First-principles data

Task: estimate the HSE06 result for Ag2PdO3 in P63cm.
Answer: calculated band gap 1.4 eV

Q: What does r2SCANh give for V₂NiO₆ in P2₁/c, No. 14?
A: The calculated band gap is 2.7 eV.

Q: What does r2SCAN+rVV10 give for Al₃In₂LiS₈ in Imm2, No. 44?
A: The calculated band gap is 1.8 eV.

Q: What does r²SCAN give for Sc6HfTa2C6N3 in P-31m?
A: The calculated band gap is 0.0 eV.

Task: estimate the r²SCAN result for MoTaN in P4/nmm, No. 129.
Answer: calculated band gap 0.0 eV

Q: What does HSE06 give for TeSeO₄ in Ima2, No. 46?
A: The calculated band gap is 4.3 eV.

Q: What does DD-RSH-CAM with spin-orbit coupling give for Sb2Br5Cl in P1?
A: The calculated band gap is 3.2 eV.

Q: What does r2SCAN+rVV10 give for PbSe4 in P212121?
A: The calculated band gap is 1.4 eV.

Q: What does HSE06 give for Te₈S in C2, No. 5?
A: The calculated band gap is 1.1 eV.

Task: estimate the HSE06+D3 result for HfSeS₂ in P2₁/m, No. 11.
Answer: calculated band gap 1.2 eV

Task: estimate the r2SCAN+U result for CuBa₂TeO₆ in C2/m, No. 12.
Answer: calculated band gap 1.9 eV

Q: What does HSE06 give for rutile SnO₂ in P4₂/mnm, No. 136?
A: The calculated band gap is 2.9 eV.
Experimentally, it has a band gap of 3.6 eV (300 K, optical).

Task: estimate the HSE06 result for Tl₂SiTe₃ in Pnma, No. 62.
Answer: calculated band gap 0.5 eV

Q: What does r2SCAN0 give for Re₂CaO₈ in P3̄, No. 147?
A: The calculated band gap is 7.0 eV.

Q: What does HSE06 give for K₃As₇ in Cmc2₁, No. 36?
A: The calculated band gap is 1.8 eV.

Q: What does r²SCAN give for BaSiAt in I4̄, No. 82?
A: The calculated band gap is 1.1 eV.